Computed values

C11b niobium disilicide
functional: vdW-DF
average DOS within approximately ±0.2 eV of the Fermi level: 0.335 states/eV per atom
average electron speed at the Fermi level: 6.488 10⁵ m/s

cubic zirconium monoxide
functional: DFT-r2SCAN
average DOS within approximately ±0.2 eV of the Fermi level: 0.488 states/eV per atom

SiGe [P63/mmc]
functional: GFN1-xTB (tight binding)
average DOS within approximately ±0.2 eV of the Fermi level: 0.492 states/eV per atom
average electron speed at the Fermi level: 6.308 10⁵ m/s
G_H: 35.67 GPa
Hill-averaged Young's modulus: 96.08 GPa
ΔE relative to P3m1: 369.0 meV atom⁻¹

Ta3NbIr4 [I4/mmm]
functional: PBE+SOC
average DOS within approximately ±0.2 eV of the Fermi level: 0.824 states/eV per atom

CuSn4 [I4/mmm]
functional: LAK
average DOS within approximately ±0.2 eV of the Fermi level: 0.406 states/eV per atom

LaIrIn5 [P4/mmm], +1.6% biaxial strain in the (001) plane, other dimensions held
functional: LDA (VWN)+SOC
average DOS within approximately ±0.2 eV of the Fermi level: 0.352 states/eV per atom

rock-salt titanium monocarbide
functional: revPBE
average DOS within approximately ±0.2 eV of the Fermi level: 0.151 states/eV per atom
average electron speed at the Fermi level: 5.671 10⁵ m/s
G_H: 173.3 GPa
Hill-averaged Young's modulus: 420.3 GPa
elastic tensor component C11: 494.4 GPa
elastic tensor component C12: 118.0 GPa
measured: shear modulus 186 GPa (single crystal, 298 K), Young's modulus 451 GPa (fcc), C11 500 GPa, C12 113 GPa

Cd4SSeTe2 [Pmm2, no. 25]
functional: DFT-PBE
average DOS within approximately ±0.2 eV of the Fermi level: 0.229 states/eV per atom

HfMoN2 [P4/mmm], on the lattice of HfZrN2
functional: DFT-PBEsol
average DOS within approximately ±0.2 eV of the Fermi level: 0.722 states/eV per atom
average electron speed at the Fermi level: 4.552 10⁵ m/s

zirconium mononitride [P63/mmc, no. 194], -3% uniaxial deformation along [1-100], cell otherwise fixed
functional: DFT-r2SCAN
average DOS within approximately ±0.2 eV of the Fermi level: 0.266 states/eV per atom
ΔE vs. the undeformed cell: 18.33 meV atom⁻¹
axial stress under uniaxial loading (tensile positive): -16.25 GPa

TiReFeIr [P4mm], on the lattice of TiReFeCo
functional: DFT (LDA)
average DOS within approximately ±0.2 eV of the Fermi level: 1.024 states/eV per atom
average electron speed at the Fermi level: 2.445 10⁵ m/s
spin polarisation of the electronic states near the Fermi level: -10.23 %
largest single-site spin moment (m_max): 1.187 μB

ordered W0.75Mo0.25 [P2/m, no. 10], ε_biax = -1.6% in the (100) plane
functional: DFT-PBE
average DOS within approximately ±0.2 eV of the Fermi level: 0.493 states/eV per atom
average electron speed at the Fermi level: 7.367 10⁵ m/s
ΔE vs. the undeformed cell: 13.57 meV atom⁻¹
⟨σ_∥⟩ (tension positive): -8.624 GPa